Computed values

At the SOGGA11 level, SrPdGa4 (space group Cmcm) shows a density of states within about 0.4 eV of the Fermi level of 0.387 states/eV per atom.
At the PET-OMAD-S (machine-learned potential) level, rhombohedral Ag<sub>6</sub>Cu (space group R-3) shows a shear modulus (Hill average) of 35.87 GPa, a Young's modulus (Hill average) of 97.56 GPa, an elastic constant C11 of 175.2 GPa, an elastic constant C12 of 92.21 GPa, an elastic constant C13 of 81.20 GPa and an elastic constant C33 of 186.2 GPa.
At the MACE-MPA-0 (machine-learned potential) level, Ag5Cu4 (space group I4/mmm) shows a bulk modulus of 94 GPa.
According to r²SCAN+D3(BJ), a sheet of VOCl (space group Pmmn) (1 layer) has a net moment of 0.67 μB/atom.
According to r²SCAN, vanadium replacing chromium in orthorhombic MgCrPd<sub>6</sub> (space group Pmmm) (substitution level 1/4) (remark: doubtful) has a net spin moment of the cell of 2.302 μB.
According to MS-B86bl, the (010) surface of orthorhombic Mg<sub>2</sub>Au<sub>3</sub>Cu (space group Cmmm) (d<sub>slab</sub> = 20.2 Å) has a density of states within about 0.2 eV of the Fermi level of 0.279 states/eV per atom.
According to MACE-MPA-0 (machine-learned potential), tetragonal BaVNiP<sub>2</sub> (space group I-4m2) has a bulk modulus of 76 GPa.
At the r²SCAN level, a neutral yttrium interstitial in orthorhombic Y<sub>3</sub>Si<sub>4</sub> (space group Cmcm) (supercell size: 28 atoms, chemical potential limit: Si-rich) shows a defect formation energy of 4.25 eV.
At the SevenNet-0 (machine-learned potential) level, hexagonal Ni<sub>5</sub>Si (space group P-62m) shows an energy of formation of -0.28 eV/atom.
At the LDA (VWN) level, L12-ordered CrPt<sub>3</sub> shows a density of states within about 0.4 eV of the Fermi level of 1.118 states/eV per atom, a spin polarisation near the Fermi level of 61.81 % and a largest spin moment on one atom of 2.597 μB. When it is measured, the ordered moment is 2.88 μB (for Cr, polarized neutron diffraction).
At the HISS level, orthorhombic YTaN<sub>2</sub>O (space group Pmc2<sub>1</sub>) shows a mean electron mass of 0.55 m_e.
At the WC level, the (100) surface of tetragonal TiAgAl<sub>2</sub> (space group I-4m2) (d<sub>slab</sub> = 9.7 Å) shows a density of states within about 0.2 eV of the Fermi level of 0.980 states/eV per atom.
According to r²SCAN, the (110) surface of monoclinic BeTlCl<sub>3</sub> (space group C2/m) (d<sub>slab</sub> = 13.5 Å) has a calculated band gap of 4.78 eV.
According to PBEsol, vanadium replacing titanium (next to 8 Ir) in orthorhombic Ti<sub>5</sub>MnIr<sub>6</sub> (space group Immm) (substitution level 1/10) has a substitution energy of 0.87 eV.
According to mBEEF, YFeRuAsP (space group C2) has a calculated band gap of 0.00 eV.
According to SOGGA, the (001) surface of Nb2V2C3 (space group C2/m) (5.0 Å film) (remark: doubtful: it includes the strain energy of another functional's geometry) has a surface energy of 2.64 J/m2.
At the r²SCAN level, cadmium replacing silver in rhombohedral PtAgBi<sub>6</sub> (space group R-3) (substitution level 1/4) shows a substitution energy of -0.08 eV.
According to r²SCAN, S substituting for O (2-fold site) in K2H6CoP2O8 (space group C2/m) (1 in 16) has a substitution energy of 2.82 eV.
According to optB86b-vdW, tetragonal SrAu<sub>2</sub>Zn<sub>2</sub> (space group I4/mmm) has a density of states within about 0.2 eV of the Fermi level of 0.415 states/eV per atom.
At the r²SCAN level, TiMoWO9 (space group P4mm) shows a volume of 14.1 Å³/atom.
At the r²SCAN+rVV10 level, gallium replacing silicon (3-fold site) in monoclinic ScRhNiSi<sub>3</sub> (space group C2/m) (substitution level 1/24) shows a density of states within about 0.4 eV of the Fermi level of 0.348 states/eV per atom.
According to PBEsol, orthorhombic V<sub>3</sub>W<sub>3</sub>Cr<sub>2</sub> (space group Immm) has a bulk modulus of 266 GPa.
At the PBEsol level, a neutral Cl vacancy (site 4 of 5) in Li4CuCl5 (space group R3m) (40-atom cell) shows a net spin moment of the cell of 1 μB and a largest spin moment on one atom of 0.040 μB.
At the HSE06 level, tantalum replacing tungsten in hP12-tungsten diboride (substitution level 1/16) shows a substitution energy of -1.27 eV.